1. wurtzite magnesium telluride, Mo incorporated on the Mg sublattice, sublattice concentration 1/24: PBEsol+SOC calculated maximum gap around the Fermi energy 0.763 eV, calculated energy gap between occupied and unoccupied states 0.153 eV; vs measured: undoped MgTe (β, wurtzite, P63mc): band gap 3.49 eV (direct)
2. Cs₃Li₂Br₅ (Cm, no. 8), Se incorporated on the Br sublattice (3-fold site), sublattice concentration 1/15: GW (G₀W₀@r2SCAN) (remark: doubtful) calculated maximum gap around the Fermi energy 2.755 eV
3. Ca₃VN₃ (Cmcm, no. 63), Cd incorporated on the vanadium sublattice, sublattice concentration 1/4: HISS calculated maximum gap around the Fermi energy 1.024 eV, calculated energy gap between occupied and unoccupied states 1.024 eV, cell spin magnetic moment 1 μ_B, largest on-site spin moment 0.511 μ_B
4. Y₃Sc₂InN₆ (P2/m, no. 10), As incorporated on the N sublattice (next to 2 Sc and 4 Y), sublattice concentration 1/12: hybrid DFT (HSE06) calculated maximum gap around the Fermi energy 1.223 eV, calculated energy gap between occupied and unoccupied states 1.223 eV
5. U₃O₈ (triuranium octoxide) (Cmcm, no. 63): DFT (PBEsol) calculated maximum gap around the Fermi energy 1.841 eV, calculated energy gap between occupied and unoccupied states 0.000 eV; vs measured: U3O8 (Amm2): band gap 1.89 eV (film, UV-vis spectroscopy)
6. GdTaO₄ (gadolinium tantalate) (P2/c, no. 13), Bi incorporated on the Ta sublattice, sublattice concentration 1/4: hybrid DFT (HSE06) calculated maximum gap around the Fermi energy 3.984 eV, calculated energy gap between occupied and unoccupied states 3.984 eV, cell spin magnetic moment 28 μ_B, largest on-site spin moment 6.941 μ_B
7. In4AlP2Sb3 (P1), neutral Sb vacancy (site 3 of 3), 30-atom cell: hybrid DFT (HSE06) calculated maximum gap around the Fermi energy 0.381 eV, calculated energy gap between occupied and unoccupied states 0.000 eV
8. GaAl₃As₄ (P3m1, no. 156), Pb incorporated on the Al sublattice (site 2 of 3), sublattice concentration 1/12: hybrid DFT (HSE06) calculated maximum gap around the Fermi energy 0.440 eV, calculated energy gap between occupied and unoccupied states 0.000 eV; vs measured: undoped Ga0.25Al0.75As (alloy, F-43m): band gap 2.0 eV (300 K, indirect, Schottky barrier photoresponse)